| Crystal | Space group | System | Theory | Result | lab value |
|---|---|---|---|---|---|
| RbO3Cl | R3m, #160 | under uniaxial strain of -0.8% in the [1-100] direction | PBE | frequency of the lowest Γ-point optical mode (negative values denote imaginary frequencies) 73.19 cm^-1; mean electronic dielectric constant ε∞ 2.293; n_avg (long-wavelength limit, mean over directions) 1.514 | unstrained RbO3Cl (R3m): refractive index 1.484 (powder, at 589 nm, along c, grain immersion in white light) |
| CaMg2Sb2 | P-3m1, #164 | same cell size and shape as CaMg2Bi2 | r2SCAN | calculated energy band gap 1.2 eV | - |
| yttrium platinum antimonide | F-43m, #216 | - | r2SCAN | calculated energy band gap 0.5 eV | band gap 0.16 eV (high-temperature resistivity) |
| rutile titanium dioxide | - | -0.5% equibiaxial strain in (001) | r²SCAN+D3(BJ) | mean atomic volume 10 Å³ per atom | unstrained TiO2 (P42/mnm): volume 10.38 Å³/atom (diffraction) |